| compound | space group | system | functional | result | expt. |
|---|---|---|---|---|---|
| CaBaAsBr | R-3m | - | HSE06 | calculated lowest direct band-gap energy E_dir 2.835 eV | - |
| ScHg₂RbTe₄ | I222 | - | sX-LDA | calculated lowest direct band-gap energy E_dir 1.943 eV; hole effective mass (harmonic mean over directions) 1.631 m0 | - |
| AlSiO3 | P-31m | +1.5% biaxial strain in the (0001) plane, other dimensions held | QSGW | calculated lowest direct band-gap energy E_dir 9.082 eV | - |
| C₁₄H₁₆Cl₂N₂O₆ | P-1 | under biaxial strain of +2.4% in the (100) plane, other dimensions fixed | HSE06+D3(BJ) | calculated lowest direct band-gap energy E_dir 2.502 eV; hole effective mass (harmonic mean over directions) 5.022 m0 | - |
| SnHfGe₂O₈ | C2/m | - | revTPSS | calculated lowest direct band-gap energy E_dir 2.039 eV | - |
| massicot (PbO) | - | - | DD-RSH-CAM | calculated lowest direct band-gap energy E_dir 3.559 eV; median photon energy hν for optical transitions 6.346 eV | PbO (P4/nmm): smallest direct gap 2.84 eV (300 K, optical absorption) |
| SrBa₂S₃ | P-3m1 | - | r2SCAN+D3(BJ) | calculated lowest direct band-gap energy E_dir 2.819 eV | - |
| C₁₀H₂₄N₂O₄ | C2/m | - | r2SCAN+D3(BJ) | calculated lowest direct band-gap energy E_dir 4.107 eV | - |